Calculated properties

When AgCu (space group P4/mmm) (-0.75% uniaxial strain along [110]) is calculated with PBEsol, the DOS within ~0.2 eV of E_F is 0.285 states/eV per atom, the ⟨v_F⟩ is 10.04 10⁵ m/s, the energy difference ΔE with respect to the unstrained lattice is 0.137 meV atom⁻¹ and the uniaxial stress (tension positive) is -0.505 GPa.
We ran MACE-MPA-0 (machine-learned potential) on ErTi3N4 (space group #194) and found that its mean atomic volume is 10 Å^3/atom.
When InGaP2 (space group P3m1) is calculated with vdW-DF2 (remark: without LO-TO splitting), the highest phonon wavenumber at q = 0 (without LO–TO splitting) is 311 cm⁻¹. As measured, InGaP2 (alloy, F-43m) has a highest zone-centre phonon of 372 cm⁻¹ (infrared transmission).
We ran optB88-vdW on Ti2Cu3 (space group #139) (ε_biax = -0.5% in the (001) plane) and found that its calculated bandgap is 0.0 eV.
We ran r²SCAN on Au6Sn5 (space group #15) (ε_biax = -0.75% in the (001) plane) and found that its DOS within ~0.4 eV of E_F is 0.355 states/eV per atom, its energy difference ΔE with respect to the unstrained lattice is 0.269 meV atom⁻¹ and its half-trace of the in-plane stress tensor (compression negative) is 0.237 GPa.
We ran SevenNet-l3i5 (machine-learned potential) on RbYIn2Cl6 (space group #146) and found that its enthalpy of formation is -1.7 eV atom⁻¹.
When C12H16NiO2S8 (space group #2) (at 4 GPa) is calculated with HSE06+D3(BJ), the lowest zone-center optical phonon frequency (negative if imaginary) is 64.48 cm⁻¹.
When Zr8Ir5RhMn2 (space group #8) is calculated with PBEsol, the mean atomic volume is 18 Å^3/atom.